Simulation summary

[PET-OMAD-S+D3(BJ) (machine-learned potential)] Rb2TeCl3Br3 in R3m (remark: without LO-TO splitting): highest-frequency Γ mode without LO–TO splitting = 265 cm^-1
[rev-vdW-DF2] HfPtS2Se2 in P-3m1: V/N = 22.2 Å³ per atom
[rev-vdW-DF2] PbZnS2 in P3m1: a = 3.912 Å, c lattice constant = 7.889 Å, ρ = 5.346 g cm⁻³, mean nearest-neighbour distance = 2.468 Å
[PBEsol] InGa3O6 in Cm, biaxial ε_∥ = -2.4%, (100) plane: maximum distance from Ga to its first-shell neighbors = 2.088 Å, out-of-plane strain normal to (100) = -0.012 %
[rev-vdW-DF2] Ta2WN3 in R32: V/N = 10.6 Å³ per atom
[PBEsol] Hf3ZrO8 in Amm2, uniaxially strained by +1% along [001] (remark: without LO-TO splitting): highest-frequency Γ mode without LO–TO splitting = 684 cm^-1
[PET-OMat-S (machine-learned potential)] L10 NiFe in P4/mmm, started as Cmmm: total energy with respect to the CsCl structure type = -144.0 meV atom⁻¹
[PET-OMat-S (machine-learned potential)] CuNi2AgAl4 in P4/mmm: Hill-averaged shear modulus G_H = 44.53 GPa, Hill-averaged Young's modulus = 120.2 GPa, C11 = 221.1 GPa, C12 = 57.11 GPa, C13 = 123.2 GPa, C33 = 148.6 GPa
[r2SCAN] 2H-SiGe (remark: doubtful: it includes the strain energy of another functional's geometry): energy per atom referenced to the I-4m2 structure = -404.7 meV atom⁻¹
[PBEsol] Fe3Pd in P-3m1: enthalpy of formation = 0.18 eV per atom
[PBE] Sc3TaO7 in C2221, biaxial ε_∥ = -2%, (001) plane: m_e* = 1.40 m0
[rSCAN] Hf2SSe3 in P3m1: calculated band-gap energy = 0.61 eV; vs lab value: Hf2SSe3 (alloy, P-3m1): band gap = 1.35 eV (300 K, optical absorption edge)